## AlV$_2$C MAX phase, point defect Cu$_{V}$, 1/16 substitution
r2SCAN+rVV10 results
substitutional energy: 2.59 eV

## CdAg$_2$SiTe$_4$ (I$\bar{4}$2m)
MACE-MPA-0+D3(BJ) (machine-learned potential) results
remark: without LO-TO splitting
top zone-centre optical mode: 326 cm⁻¹

## Sn$_2$Sc$_2$Mg (P4/mbm), neutral point defect Sc$_{Sn}$, 30-atom supercell, referenced to the pure elements
DFT (r2SCAN) results
formation energy E$_f$: 2.42 eV

## Cu$_3$NiMg$_2$ (R$\bar{3}$m), point defect Zn$_{Mg}$, 1/8 substitution
vdW-DF-cx results
remark: doubtful: it includes the strain energy of another functional's geometry
substitutional energy: 0.38 eV

## AlNaP$_2$Se$_6$ (C2), nanosheet, 2-layer stack
HSE06+D3 results
cleaving energy: 0.20 J m⁻²

## Ni$_4$Ir, (100)-oriented film, film thickness ~8 Å, {310}-oriented with respect to the parent cubic axes, Pt in place of the outermost Ni
hybrid DFT (HSE06) results
magnetic moment: 0.90 Bohr magnetons per atom

## Mo$_2$W$_3$S$_6$Se$_4$ (Cm), nanosheet, 2-layer stack
HISS results
m$_e$*: 0.34 mₑ

## VInO$_4$-I, point defect Sb$_{In}$ (site 1 of 2), 1/4 substitution
hybrid DFT (HSE06) results
a: 10.24 angstrom
b: 9.709 angstrom
unit cell dimension c: 7.051 angstrom
mean distance between the dopant and its 6 nearest neighbours: 2.317 angstrom
change in average atomic volume: 3.150 %

## cubic CaF$_2$
PBEsol0 results
calculated largest E$_g$ near the Fermi energy: 10.20 eV
calculated energy separation between the highest filled and lowest empty states: 10.20 eV
observed: band gap 12.0 eV

## Ir$_5$Ta$_4$Hf (P4/mmm), (110) facet, slab thickness = 8.1 Å
PET-OMat-S (machine-learned potential) results
surface energy σ: 2.46 J m⁻²

## In$_4$Se$_3$S (R3m), point defect Pb$_{In}$ (site 1 of 4), 1/16 substitution
DFT (LDA) results
remark: doubtful: it includes the strain energy of another functional's geometry
substitutional energy: 1.31 eV

## In5GaP3As3 (Cm), neutral As vacancy (site 2 of 3), 36-atom cell
hybrid DFT (HSE06) results
calculated largest E$_g$ near the Fermi energy: 1.041 eV
calculated energy separation between the highest filled and lowest empty states: 0.000 eV

## pyrite-type RuO$_2$
DFT (LDA) results
calculated band-gap energy: 0.00 eV
observed: RuO2 (rutile, P42/mnm): band gap 0 eV (metallic, no gap)

## Al$_2$Co$_3$Ti (P4/mmm)
PBEsol+DMFT results
largest long-lived d-shell local moment in the paramagnetic state: 0.286 μ_B
maximum instantaneous local moment of a d shell: 1.592 μ_B
mass enhancement m*/m: 1.536

## MoSi2-type Al$_2$Os, (001) facet, slab thickness = 16.6 Å
DFT (r2SCAN) results
average nearest-neighbor distance ⟨d$_{NN}$⟩: 2.597 angstrom
slab thickness between the outermost nuclei: 15.08 angstrom
smallest interatomic separation: 2.579 angstrom

## NiSiP$_2$ (P3m1), point defect Sb$_{Si}$, 1/9 substitution
hybrid DFT (HSE06) results
electronic DOS in a window of about ±0.4 eV centered on the Fermi energy: 0.241 states/eV per atom

## Cd$_3$PbSe$_2$Te$_2$ (Cm), point defect P$_{Se}$ (4-fold site), 1/8 substitution
MACE-MPA-0 (machine-learned potential) results
substitutional energy: 1.03 eV

## Ta4NbCN4 (P3m1), Sb substituting for Nb, 1 in 4
DFT (PBEsol) results
electronic DOS in a window of about ±0.4 eV centered on the Fermi energy: 0.319 states/eV per atom

## AlZn$_3$La$_2$Ge$_4$ (C222)
r2SCAN+rVV10 results
electronic DOS in a window of about ±0.4 eV centered on the Fermi energy: 0.360 states/eV per atom

## InTa$_2$Se$_2$S$_2$ (Imm2), (100) facet, slab thickness = 8.5 Å
hybrid DFT (HSE06) results
calculated band-gap energy: 0.00 eV

## scheelite ZrGeO$_4$
DD-r2SCANH results
calculated largest E$_g$ near the Fermi energy: 6.738 eV
calculated energy separation between the highest filled and lowest empty states: 6.738 eV

## Ag$_6$LaBa$_2$, (10$\bar{1}$0)-oriented film, ~7 Å thick ({11-20} of the parent hexagonal lattice)
hybrid DFT (HSE06) results
remark: doubtful
electronic DOS in a window of about ±0.2 eV centered on the Fermi energy: 0.592 states/eV per atom

## Cu$_2$AgLa$_8$ (C2/m), (110) facet, slab thickness = 9.9 Å
N12 results
calculated band-gap energy: 0.00 eV

## Cs$_2$Se (Fdd2), (010) facet, slab thickness = 4.8 Å
DFT (PBEsol) results
conduction band minimum below the vacuum level: 1.10 eV